When tetragonal Cu8O3S (space group P-42m) (-1% strain applied along the [110] axis) is calculated with PBEsol, the mean transverse strain is 0.500 %.
We ran PBEsol on orthorhombic HfTaSi2 (hafnium tantalum silicide) (space group Pmmm) and found that its volume is 16.2 Å³ per atom.
When orthorhombic K4CdMn3F12 (potassium cadmium manganese fluoride) (space group Cmmm) is calculated with PBE+U, the largest spin moment on one atom is 4.670 μB.
Measurements on Re3B (Cmcm) at ambient pressure find a volume of 12.21 Å³/atom (diffraction). When orthorhombic Re3B (rhenium boride) (space group Cmcm) (at p = 15 GPa) is calculated with r2SCAN, the volume is 11.9 Å³ per atom.
We ran SevenNet-0+D3(BJ) (machine-learned potential) on monoclinic Al3Ga3N2P4 (space group Cm) (+0.8% (010) biaxial strain) and found that its energy relative to the unstrained cell is 0.914 meV/atom and its mean in-plane stress, positive in tension is 1.067 GPa.
When Ba2SnTiO6 (space group Amm2) (+0.5% biaxial strain in the (001) plane) is calculated with PBEsol, the energy relative to the unstrained cell is 0.594 meV/atom and the mean in-plane stress, positive in tension is 1.564 GPa.
When monoclinic SnMoS3Se (space group Pm) is calculated with r²SCAN+rVV10, the density of states within about 0.2 eV of the Fermi level is 0.311 states/eV per atom.
In experiments on unstrained AlCu (C2/m), the volume is 14.03 Å³/atom (diffraction). When rhombohedral intermetallic AlCu (space group R-3m) (+2.4% (10-10) biaxial strain) is calculated with EAM (force field), the volume is 13.3 Å³ per atom.
We ran PBE on monoclinic SnGe7Pb4 (space group Cm) and found that its volume is 30.8 Å³ per atom.
When monoclinic HZO (space group P2_1/m) (-1.2% (010) biaxial strain) is calculated with PET-OMat-S (machine-learned potential), the volume is 11.2 Å³ per atom.
When monoclinic intermetallic TiWNi4 (space group C2/m) (+2% (010) biaxial strain) is calculated with PBE, the lattice constant a is 8.733 Å, the lattice constant b is 2.689 Å, the lattice constant c is 7.059 Å, the density is 10.21 g/cm³, the mean distance to the nearest neighbour is 2.576 Å and the shortest distance from W to its first shell of neighbours is 2.597 Å.
We ran SevenNet-l3i5+D3(BJ) (machine-learned potential) on PbSiP2 (space group P3m1) (-0.8% biaxial strain in the (0001) plane) and found that its energy relative to the unstrained cell is 0.696 meV/atom and its mean in-plane stress, positive in tension is -0.566 GPa.